Calculated properties

Q: What does HISS give for tetragonal Hf2NbZn intermetallic (P4/mmm) (remark: doubtful: it relaxed to a cell whose proportions differ from the given one's by over 8%)?
A: The volume is 19.5 Å³/atom.

Task: estimate the r2SCAN+D3(BJ) result for tetragonal SiBr4 (silicon tetrabromide) (I-42m).
Answer: volume 33.9 Å³/atom
Measurements on SiBr4 (P21/c) find a volume of 33.91 Å³/atom (147 K, diffraction).

Q: What does WC give for orthorhombic BaS2 (barium disulfide) (Immm)?
A: The volume is 29.4 Å³/atom.
Experiment gives BaS2 (C2/c) a volume of 29.04 Å³/atom (diffraction).

Q: What does DFT (LDA) give for tetragonal CdIn2SiAs4 (I-42m)?
A: The volume is 25.4 Å³/atom.

Task: estimate the DFT-HSE06 result for orthorhombic SrSnSSe (Pmm2).
Answer: volume 28.4 Å³/atom

Q: What does r2SCAN+SOC give for tetragonal SrYAl4 intermetallic (I-4m2)?
A: The volume is 24.9 Å³/atom.

Task: estimate the PET-OMAD-S (machine-learned potential) result for fergusonite yttrium tantalate (C2/c) (+3% axial strain in the [100] direction).
Answer: volume 12.2 Å³/atom
In the lab, unstrained YTaO4 (P2/c) shows a volume of 12.21 Å³/atom (diffraction).

Task: estimate the rev-vdW-DF2 result for SrPdSb (P-6m2) (+1% uniaxial strain along [1-100]).
Answer: volume 27.4 Å³/atom

Q: What does DFT-r2SCAN give for orthorhombic GaAl3P3N (Amm2)?
A: The volume is 17.8 Å³/atom.

Task: estimate the HSE03 result for tetragonal CoCuSn4 intermetallic (P4/mmm).
Answer: volume 20.6 Å³/atom

Task: estimate the DFT-HSE06 result for trigonal ordered Cd0.5Zn0.5S0.75Te0.25 (P3m1).
Answer: volume 24.8 Å³/atom

Task: estimate the DFT-r2SCAN result for orthorhombic ordered Sn0.5Ge0.4Si0.1 (Imm2) (at 4 GPa).
Answer: volume 26.7 Å³/atom

Task: estimate the DFT (LDA) result for BiSb3SeTe5 (Pm).
Answer: volume 30.9 Å³/atom

Task: estimate the r2SCAN+rVV10 result for hexagonal HfSTe (P-6m2).
Answer: volume 26.1 Å³/atom

Task: estimate the PET-OMat-S (machine-learned potential) result for monoclinic sodium scandium manganese selenide (Na2ScMnSe4) (P2/m).
Answer: volume 22.6 Å³/atom

Task: estimate the vdW-DF2 result for tetragonal LaAgOSe (P4/nmm) (+2% axial strain in the [001] direction).
Answer: volume 22.4 Å³/atom

Task: estimate the DFT-PBEsol result for tetragonal MgAg2SiS4 (I-42m).
Answer: volume 21.1 Å³/atom

Task: estimate the DFT-PBEsol result for tetragonal ordered ZnSe0.8Te0.2 (I-4m2) (biaxially strained by +2% in the (100) plane).
Answer: volume 24.0 Å³/atom

Task: estimate the PET-OMat-S (machine-learned potential) result for rhombohedral sodium indium sulfide (NaInS2) (R3m).
Answer: volume 22.0 Å³/atom
Experiment gives NaInS2 (R-3m) a volume of 20.76 Å³/atom (diffraction).

Task: estimate the r2SCAN+D4 result for MgLuNO (Pmma).
Answer: volume 13.5 Å³/atom

Q: What does WC give for rhombohedral Ba3Mg3SbAs2H3 (R3)?
A: The volume is 22.6 Å³/atom.

Q: What does TM give for monoclinic ordered Ti2Mo0.5W0.5C2 (Pm)?
A: The volume is 11.5 Å³/atom.

Task: estimate the DFT-PBEsol result for tetragonal LaAg2GeSi (I4mm).
Answer: volume 19.6 Å³/atom

Task: estimate the DFT (LDA) result for rhombohedral MgTe (magnesium telluride) (R3m) (at 0.5 GPa).
Answer: volume 31.9 Å³/atom
In the lab, MgTe (P63mc) at ambient pressure shows a volume of 33.00 Å³/atom (diffraction).